DFT results

1. AgZn₂Te₃ in #9: r²SCAN+rVV10 modulus of elasticity in shear 10.9 GPa, Young's modulus of elasticity 30.5 GPa, Poisson ratio (ν) 0.40, ρ_calc 5.98 g/cm^3, bulk modulus (K) 50.9 GPa, universal anisotropic index 2.1
2. Sr2Ni2Rh in Immm: DFT-r2SCAN modulus of elasticity in shear 28.9 GPa, Young's modulus of elasticity 75.2 GPa, Poisson ratio (ν) 0.30, ρ_calc 6.35 g/cm^3, bulk modulus (K) 60.9 GPa, universal anisotropic index 0.92
3. Hf₂Cu₃Au in #99: DFT-r2SCAN modulus of elasticity in shear 42.2 GPa, Young's modulus of elasticity 116 GPa, Poisson ratio (ν) 0.37, ρ_calc 13 g/cm^3, bulk modulus (K) 153 GPa, universal anisotropic index 6.2
4. Ti₆IrSb in #200: DFT-r2SCAN modulus of elasticity in shear 48.2 GPa, Young's modulus of elasticity 130 GPa, Poisson ratio (ν) 0.35, ρ_calc 7.54 g/cm^3, bulk modulus (K) 144 GPa, universal anisotropic index 0.33
5. BaMnF5 in P212121: r²SCAN+U modulus of elasticity in shear 21.7 GPa, Young's modulus of elasticity 56.5 GPa, Poisson ratio (ν) 0.30, ρ_calc 4.79 g/cm^3, bulk modulus (K) 44.3 GPa, universal anisotropic index 1.4
6. BaAu₂InSn in #119: DFT-r2SCAN modulus of elasticity in shear 23.2 GPa, Young's modulus of elasticity 62.0 GPa, Poisson ratio (ν) 0.34, ρ_calc 9.67 g/cm^3, bulk modulus (K) 63.1 GPa, universal anisotropic index 0.89
7. BaVO₃Cl in #62: DFT-r2SCAN modulus of elasticity in shear 27.4 GPa, Young's modulus of elasticity 70.9 GPa, Poisson ratio (ν) 0.29, ρ_calc 4.41 g/cm^3, bulk modulus (K) 55.2 GPa, universal anisotropic index 1.0
8. Mg₂Hf₂Ti in #139: DFT-r2SCAN modulus of elasticity in shear 46.0 GPa, Young's modulus of elasticity 114 GPa, Poisson ratio (ν) 0.23, ρ_calc 7.09 g/cm^3, bulk modulus (K) 70.8 GPa, universal anisotropic index 0.92
9. V4ZnAlC2 in P-6m2: DFT-r2SCAN modulus of elasticity in shear 119 GPa, Young's modulus of elasticity 291 GPa, Poisson ratio (ν) 0.23, ρ_calc 5.61 g/cm^3, bulk modulus (K) 177 GPa, universal anisotropic index 0.06
10. Sc₆As₂S in #12: DFT-r2SCAN modulus of elasticity in shear 52.1 GPa, Young's modulus of elasticity 129 GPa, Poisson ratio (ν) 0.24, ρ_calc 4.10 g/cm^3, bulk modulus (K) 81.0 GPa, universal anisotropic index 0.90
11. Ba₂Au₃Zn₄Bi in #115: DFT-r2SCAN modulus of elasticity in shear 16.1 GPa, Young's modulus of elasticity 44.3 GPa, Poisson ratio (ν) 0.38, ρ_calc 9.31 g/cm^3, bulk modulus (K) 60.9 GPa, universal anisotropic index 0.46
12. V₅Mo₇ in #12: DFT-r2SCAN modulus of elasticity in shear 89.6 GPa, Young's modulus of elasticity 239 GPa, Poisson ratio (ν) 0.33, ρ_calc 8.80 g/cm^3, bulk modulus (K) 242 GPa, universal anisotropic index 0.68
13. LaMgZn₂Si₂ in #164: DFT-r2SCAN modulus of elasticity in shear 37.5 GPa, Young's modulus of elasticity 96.9 GPa, Poisson ratio (ν) 0.29, ρ_calc 5.07 g/cm^3, bulk modulus (K) 77.3 GPa, universal anisotropic index 1.3
14. LaBi in Fm-3m: r²SCAN+rVV10 modulus of elasticity in shear 31.1 GPa, Young's modulus of elasticity 78.0 GPa, Poisson ratio (ν) 0.26, ρ_calc 7.94 g/cm^3, bulk modulus (K) 53.3 GPa, universal anisotropic index 1.6; vs observed: bulk modulus = 52 GPa (rock salt (B1), powder, high-pressure synchrotron XRD)
15. MgPdCuZn in F-43m: DFT-r2SCAN modulus of elasticity in shear 30.4 GPa, Young's modulus of elasticity 83.7 GPa, Poisson ratio (ν) 0.38, ρ_calc 7.58 g/cm^3, bulk modulus (K) 115 GPa, universal anisotropic index 9.5
16. Sr2LaInTe4 in P2/m: r²SCAN+rVV10 modulus of elasticity in shear 20.3 GPa, Young's modulus of elasticity 51.4 GPa, Poisson ratio (ν) 0.26, ρ_calc 5.34 g/cm^3, bulk modulus (K) 36.3 GPa, universal anisotropic index 2.1
17. LaMnPdGe2 in I-4m2: DFT-r2SCAN modulus of elasticity in shear 52.4 GPa, Young's modulus of elasticity 134 GPa, Poisson ratio (ν) 0.28, ρ_calc 7.56 g/cm^3, bulk modulus (K) 99.7 GPa, universal anisotropic index 0.16
18. In4Sb3Se in I-42m: r²SCAN+rVV10 modulus of elasticity in shear 10.0 GPa, Young's modulus of elasticity 27.8 GPa, Poisson ratio (ν) 0.39, ρ_calc 5.44 g/cm^3, bulk modulus (K) 41.6 GPa, universal anisotropic index 0.14
19. Zr4Ir3Pd in Pm: DFT-r2SCAN modulus of elasticity in shear 43.7 GPa, Young's modulus of elasticity 121 GPa, Poisson ratio (ν) 0.38, ρ_calc 11.7 g/cm^3, bulk modulus (K) 158 GPa, universal anisotropic index 1.6
20. Au3Bi5Sb in P31m: r²SCAN+rVV10 modulus of elasticity in shear 15.0 GPa, Young's modulus of elasticity 41.3 GPa, Poisson ratio (ν) 0.38, ρ_calc 11.8 g/cm^3, bulk modulus (K) 55.9 GPa, universal anisotropic index 2.2
21. Sc2BiAs in P63/mmc: DFT-r2SCAN modulus of elasticity in shear 46.1 GPa, Young's modulus of elasticity 115 GPa, Poisson ratio (ν) 0.25, ρ_calc 6.53 g/cm^3, bulk modulus (K) 76.4 GPa, universal anisotropic index 0.43
22. AgBi₃O₂(PO₄)₂ in #1: DFT-r2SCAN modulus of elasticity in shear 27.1 GPa, Young's modulus of elasticity 70.7 GPa, Poisson ratio (ν) 0.30, ρ_calc 7.03 g/cm^3, bulk modulus (K) 56.7 GPa, universal anisotropic index 2.3
23. ScCoPtGa in #216: DFT-r2SCAN modulus of elasticity in shear 63.4 GPa, Young's modulus of elasticity 167 GPa, Poisson ratio (ν) 0.32, ρ_calc 10.3 g/cm^3, bulk modulus (K) 150 GPa, universal anisotropic index 0.67
24. Mg₃Rh₄Sb in #166: DFT-r2SCAN modulus of elasticity in shear 84.3 GPa, Young's modulus of elasticity 212 GPa, Poisson ratio (ν) 0.26, ρ_calc 8.32 g/cm^3, bulk modulus (K) 147 GPa, universal anisotropic index 0.07